Computed values

Ba$_{4}$Sb$_{2}$Te (Pbam) by hybrid DFT (HSE06) => calculated minimum direct band gap 0.66 eV, calculated E$_{gap}$ with SO coupling 0.56 eV
Hf(CN2)2 (R-3) by hybrid DFT (HSE06) => calculated minimum direct band gap 4.39 eV
Al$_{6}$Zn$_{2}$Cu$_{3}$Li$_{3}$SeS$_{13}$ (P1) by hybrid DFT (HSE06) => calculated minimum direct band gap 3.34 eV, calculated E$_{gap}$ with SO coupling 3.27 eV, crystal density 3.05 g/cm^3, E$_{compound}$ − E$_{competing}$ phases 10 meV atom⁻¹
pyrochlore V$_{2}$Er$_{2}$O$_{7}$ by hybrid DFT (HSE06) (remark: 4f levels left out) => calculated minimum direct band gap 2.35 eV
ordered WSe$_{0.25}$S$_{1.75}$ (P6$_{3}$mc) by hybrid DFT (HSE06) => calculated minimum direct band gap 2.16 eV, calculated E$_{gap}$ with SO coupling 1.66 eV
Bi$_{2}$Li$_{2}$RbSbTe$_{3}$Se$_{3}$ (Cm) by hybrid DFT (HSE06) => calculated minimum direct band gap 1.67 eV, calculated E$_{gap}$ with SO coupling 0.94 eV
Mg$_{2}$Li$_{2}$Si$_{3}$Te$_{3}$Se$_{6}$ (P1) by hybrid DFT (HSE06) => calculated minimum direct band gap 2.33 eV, calculated E$_{gap}$ with SO coupling 2.14 eV
Bi$_{2}$Pb$_{3}$S$_{6}$ (R$\bar{3}$m) by hybrid DFT (HSE06) => calculated minimum direct band gap 1.13 eV
ordered Cs$_{0.5}$Rb$_{0.5}$InSbTe (P$\bar{1}$) by r2SCAN+rVV10 => calculated minimum direct band gap 1.01 eV
WRhYO$_{6}$ (Pna2$_{1}$) by hybrid DFT (HSE06) => calculated minimum direct band gap 2.49 eV
Cu2Al2Si5Se10 (C2) by hybrid DFT (HSE06) => calculated minimum direct band gap 2.12 eV, calculated E$_{gap}$ with SO coupling 2.05 eV
AlFeLa$_{2}$O$_{6}$ (R$\bar{3}$) by hybrid DFT (HSE06) => calculated minimum direct band gap 3.73 eV, crystal density 6.61 g/cm^3, E$_{compound}$ − E$_{competing}$ phases 20 meV atom⁻¹
GaPO4 (Pbca) by hybrid DFT (HSE06) => calculated minimum direct band gap 6.65 eV, crystal density 2.93 g/cm^3, E$_{compound}$ − E$_{competing}$ phases 10 meV atom⁻¹ [expt.: GaPO4 (P3121): band gap = 7.1 eV; GaPO4 (α-quartz homeotype, P3121): density = 3.57 g/cm³ (single crystal, 298 K)]
RbKHfO$_{4}$ (C2/c) by hybrid DFT (HSE06) => calculated minimum direct band gap 5.35 eV, calculated E$_{gap}$ with SO coupling 5.01 eV
ordered Ge$_{0.75}$Si$_{0.25}$ (P$\bar{4}$m2) by hybrid DFT (HSE06) => calculated minimum direct band gap 1.18 eV
KNaTiGeO5 (P4/nmm) by hybrid DFT (HSE06) => calculated minimum direct band gap 5.32 eV, calculated E$_{gap}$ with SO coupling 5.20 eV
Si (P2/m) by hybrid DFT (HSE06) => calculated minimum direct band gap 1.04 eV [expt.: Si (phase not stated): smallest direct gap = 3.4 eV (4 K)]
InZn$_{3}$LiS$_{5}$ (C2) by hybrid DFT (HSE06) => calculated minimum direct band gap 2.88 eV, calculated E$_{gap}$ with SO coupling 2.87 eV
ordered MgGa$_{0.5}$Al$_{0.5}$AsTe (Pm) by hybrid DFT (HSE06) => calculated minimum direct band gap 1.70 eV, calculated E$_{gap}$ with SO coupling 1.53 eV
Sr5Bi2Te2 (P21/c) by hybrid DFT (HSE06) => calculated minimum direct band gap 1.46 eV, calculated E$_{gap}$ with SO coupling 1.10 eV
La$_{3}$TlO$_{6}$ (Ia$\bar{3}$) by hybrid DFT (HSE06) => calculated minimum direct band gap 2.50 eV, calculated E$_{gap}$ with SO coupling 2.32 eV
Zn$_{2}$Mg$_{5}$O$_{7}$ (Cmc2$_{1}$) by hybrid DFT (HSE06) => calculated minimum direct band gap 4.37 eV, crystal density 3.65 g/cm^3, E$_{compound}$ − E$_{competing}$ phases 62 meV atom⁻¹
CuAlGe2P4 (Pc) by hybrid DFT (HSE06) => calculated minimum direct band gap 1.68 eV, calculated E$_{gap}$ with SO coupling 1.35 eV
Ga$_{2}$ZnGeN$_{4}$ (I$\bar{4}$2m) by hybrid DFT (HSE06) => calculated minimum direct band gap 3.00 eV, calculated E$_{gap}$ with SO coupling 3.00 eV, crystal density 6.10 g/cm^3, E$_{compound}$ − E$_{competing}$ phases 9 meV atom⁻¹ [expt.: Ga2ZnGeN4 (alloy, P63mc): band gap = 3.02 eV]
RhAlF$_{6}$ (Fm$\bar{3}$m) by hybrid DFT (HSE06) => calculated minimum direct band gap 3.71 eV, calculated E$_{gap}$ with SO coupling 3.64 eV
pyrochlore Ru$_{2}$Hg$_{2}$O$_{7}$ by hybrid DFT (HSE06) => calculated minimum direct band gap 1.22 eV
CsCu2NbSe2S2 (Cc) by hybrid DFT (HSE06) => calculated minimum direct band gap 2.63 eV
BiAuK$_{2}$ (Cmcm) by hybrid DFT (HSE06) => calculated minimum direct band gap 1.58 eV, calculated E$_{gap}$ with SO coupling 1.32 eV
LiF (P63/mmc) by hybrid DFT (HSE06) => calculated minimum direct band gap 11.51 eV [expt.: LiF (NaCl structure, Fm-3m): band gap = 13.6 eV]
Ti$_{3}$O$_{4}$ (C2/m) by r2SCAN+U => calculated minimum direct band gap 0.75 eV
Be2GeO4 (I-42d) by hybrid DFT (HSE06) => calculated minimum direct band gap 6.05 eV, calculated E$_{gap}$ with SO coupling 6.01 eV, crystal density 4.25 g/cm^3, E$_{compound}$ − E$_{competing}$ phases 74 meV atom⁻¹ [expt.: Be2GeO4 (R-3): density = 3.868 g/cm³]
LiMg$_{5}$Nb$_{5}$O$_{21}$S (P1), spin-restricted by r2SCANh => calculated minimum direct band gap 5.37 eV, crystal density 3.68 g/cm^3